Task: estimate the r2SCAN result for NiVS2 (P-3m1) (no spin).
Answer: volume per atom 13.3 Å^3/atom

Q: What does r2SCAN give for Cd4NaAs3 (P-3m1)?
A: The volume per atom is 24.9 Å^3/atom.
In experiments on Cd4NaAs3 (R-3m), the volume is 24.12 Å³/atom (200 K, diffraction).

Q: What does r²SCAN+rVV10 give for Bi4Pd3Zr3 (I-43d)?
A: The volume per atom is 22.0 Å^3/atom.

Q: What does r²SCAN+rVV10 give for AlMnF5 (Cmcm)?
A: The volume per atom is 11.9 Å^3/atom.
In the lab, AlMnF5 (Cmcm) shows a volume of 12.03 Å³/atom (diffraction).

Task: estimate the r2SCAN result for Fe2TiSc3Si4 (Cm).
Answer: volume per atom 15.8 Å^3/atom

Task: estimate the r2SCAN result for NiCo9 (P-3m1).
Answer: volume per atom 10.7 Å^3/atom

Task: estimate the r²SCAN+U result for VH2P3O10 (P21/c).
Answer: volume per atom 11.7 Å^3/atom
In experiments on it, the volume is 11.56 Å³/atom (diffraction).

Task: estimate the r2SCAN result for RuMgB (Fddd).
Answer: volume per atom 13.0 Å^3/atom

Q: What does r2SCAN give for La2Cu2Al (P4/mbm)?
A: The volume per atom is 23.2 Å^3/atom.

Q: What does r²SCAN+U give for VO2 (C2/m)?
A: The volume per atom is 13.7 Å^3/atom.
Experiment gives VO2 (P21/c) a volume of 9.79 Å³/atom (diffraction).

Task: estimate the r²SCAN+U result for MnTl2I6 (P4/mnc).
Answer: volume per atom 38.0 Å^3/atom

Task: estimate the r²SCAN+rVV10 result for W3O4Cl8 (P1).
Answer: volume per atom 22.1 Å^3/atom

Task: estimate the r2SCAN result for germanium oxide (GeO2) (P-3m1).
Answer: volume per atom 11.4 Å^3/atom
As measured, GeO2 (P42/mnm) has a volume of 9.23 Å³/atom (diffraction).

Q: What does r2SCAN give for calcium ferrite (CaFe2O4)?
A: The volume per atom is 10.6 Å^3/atom.

Task: estimate the r2SCAN result for AlGaPt (I4/mmm).
Answer: volume per atom 17.4 Å^3/atom

Q: What does r2SCAN give for Bi5Ca4Li4Na3 (I-4)?
A: The volume per atom is 30.4 Å^3/atom.

Task: estimate the LDA result for Al2Be3Si5C8 (P3m1).
Answer: volume per atom 9.4 Å^3/atom

Q: What does r2SCAN give for Ir2Pr7Sb2P4 (P-3m1)?
A: The volume per atom is 27.4 Å^3/atom.

Task: estimate the r²SCAN+rVV10 result for PbAuCs3Ge3 (Pmm2).
Answer: volume per atom 37.2 Å^3/atom

Q: What does PBE0 give for IrFeSrNaO6 (R3)?
A: The volume per atom is 11.6 Å^3/atom.

Task: estimate the r2SCAN result for VW4C5 (P-6m2).
Answer: volume per atom 10.2 Å^3/atom

Q: What does r2SCAN give for tetragonal spinel Cu2GeO4?
A: The volume per atom is 10.8 Å^3/atom.

Task: estimate the r²SCAN+U result for CoRbO2 (I-42d).
Answer: volume per atom 16.1 Å^3/atom

Task: estimate the r2SCAN result for ferrous sulfide (FeS) (Pnnm).
Answer: volume per atom 18.8 Å^3/atom
In the lab, FeS (P-62c) shows a volume of 15.08 Å³/atom (294 K, diffraction).

Q: What does r²SCAN+U give for Cs2CoO3 (Cmce)?
A: The volume per atom is 21.7 Å^3/atom.

Q: What does r2SCAN give for β′-ZnAg?
A: The volume per atom is 15.5 Å^3/atom.
In the lab, it shows a volume of 15.72 Å³/atom (diffraction).

Q: What does PBE give for potassium hexafluorostannate(IV) (K2SnF6) (P4_2/mnm)?
A: The volume per atom is 20.1 Å^3/atom.

Q: What does PBE give for Ni11P2 (C2/m)?
A: The volume per atom is 11.0 Å^3/atom.

Task: estimate the r²SCAN+U result for Cr2KF6 (Cm).
Answer: volume per atom 14.1 Å^3/atom

Q: What does r2SCAN give for BaAg2RbTe4 (I4mm)?
A: The volume per atom is 32.7 Å^3/atom.

Q: What does r2SCAN give for BeNi6V (P4/mmm)?
A: The volume per atom is 10.3 Å^3/atom.

Task: estimate the HSE06+D3 result for BiInS3 (Pnma).
Answer: volume per atom 22.8 Å^3/atom